{"compound": "ScPb2NbO6", "space_group": "P4/mmm", "method": "PET-OMat-S (machine-learned potential)", "V/N [Å³ per atom]": 13.9}
{"compound": "Sr5Mn5O13", "space_group": "P4/m, No. 83", "method": "DFT (r2SCAN)", "remark": "not the ground state", "heat of formation [eV atom⁻¹]": -2.63}
{"compound": "C6H2Br2N2O", "space_group": "P2_12_12_1, No. 19", "system": "pressure: 2 GPa", "method": "r2SCAN+D3(BJ)", "V/N [Å³ per atom]": 12.5, "lab value": "C6H2Br2N2O (P212121) at ambient pressure: volume 13.87 Å³/atom (200 K, diffraction)"}
{"compound": "ordered Cs0.5Rb1.5CuSn", "space_group": "Pm, No. 6", "method": "HSE12s", "calculated energy gap [eV]": 0.00}
{"compound": "Lu2C3N6", "space_group": "C2/m, No. 12", "method": "hybrid DFT (HSE06)", "calculated energy gap [eV]": 3.65}
{"compound": "Zr2SnS4Te2", "space_group": "Cm, No. 8", "method": "DFT (LDA)", "DOS near E_F (about ±0.2 eV) [states/eV per atom]": 0.227}
{"compound": "SbPOCl8", "space_group": "Pnma, No. 62", "method": "MN15-L", "calculated energy gap [eV]": 2.92}
{"compound": "Cs2CaCd2S4", "space_group": "C2/m, No. 12", "method": "hybrid DFT (HSE06)", "calculated smallest valence-to-conduction band gap at the same k-point [eV]": 2.992, "harmonic mean of the directional hole effective masses [m₀]": 0.914}